First-principles data

ZrMoN2 (P-6m2), +1% biaxial strain in the (0001) plane; DFT-PBEsol; a 3.660 Å; c-axis lattice parameter 4.398 Å; density 7.005 g cm⁻³; avg. NN distance rNN 2.113 Å; min. N–1NN distance 2.113 Å; maximum first-shell N–neighbour separation r_max 2.199 Å
LiMoC2 (R-3m); DFT-PBEsol; DOS within ~0.2 eV of EF 0.366 states/eV per atom; mean Fermi velocity ⟨vF⟩ 4.446 10⁵ m/s
layered perovskite Sr₂RuO₄ (I4/mmm), +2% uniaxial strain parallel to [100]; DFT-PBE; total magnetic moment per atom 0.06 μ_B/atom
Ce3Al (Pm-3m); DFT-r2SCAN; DOS within ~0.2 eV of EF 2.648 states/eV per atom; mean Fermi velocity ⟨vF⟩ 1.449 10⁵ m/s
ordered NiP₀.₅As₀.₅ (Amm2), (001) biaxial strain, ε = -1.5%; DFT-PBEsol; computed band gap Eg 0.00 eV
RbLiMgF₄ (rubidium lithium magnesium fluoride) (P4/mmm), external pressure of 4 GPa; DFT (LDA); electron effective mass 0.56 m0
AgAuS (Cmcm); PBEsol+D3; average volume per atom 18.3 Å³/atom
Si₂SnGeO₈ (Cmm2); DFT-PBEsol (remark: without LO-TO splitting); top zone-centre optical mode 865 cm^-1
Fe2Pt3Ni3 (P4mm), +1.5% biaxial strain in the (001) plane; DFT-PBEsol; perpendicular strain ε⊥ along the (001) normal -1.931 %
ordered ZnS₀.₅Se₀.₅ (P3m1), (0001) biaxial strain, ε = +2.25%; DFT (LDA); hole effective mass (harmonic mean over directions) 0.312 m0; strain energy 8.977 meV atom⁻¹; ⟨σ∥⟩ (tension positive) 3.241 GPa
CSi₃ (P3m1); MACE-MPA-0 (machine-learned potential); C44 50.81 GPa
PtBi intermetallic (Pm3̄m); optB88-vdW; polycrystalline shear wave velocity 1.140 km/s; Debye temperature derived from elastic moduli 136.0 K; vs experimental value: PtBi (P63/mmc): Debye temperature 158 K (from the low-temperature heat capacity, on a single crystal)
Sr2HfTiO6 (I4/m); DFT-PBEsol; E_form -3.37 eV/atom
ordered AlAs₀.₈Sb₀.₂ (R3m), +1.6% [0001] uniaxial strain, lateral dimensions fixed; DFT-PBEsol; hole effective mass (harmonic mean over directions) 0.258 m0; strain energy 2.440 meV atom⁻¹; longitudinal stress in uniaxial tension (+) or compression (−) 2.063 GPa
Al₃BN₄ (P4̄3m), (001) biaxial strain, ε = +1.2%; DFT-r2SCAN; hole effective mass (harmonic mean over directions) 0.835 m0; strain energy 3.023 meV atom⁻¹; ⟨σ∥⟩ (tension positive) 4.385 GPa
NaLaSn₂O₆ (sodium lanthanum tin oxide) (P4/mmm), external pressure of 12 GPa; DFT-PBE; computed band gap Eg 2.17 eV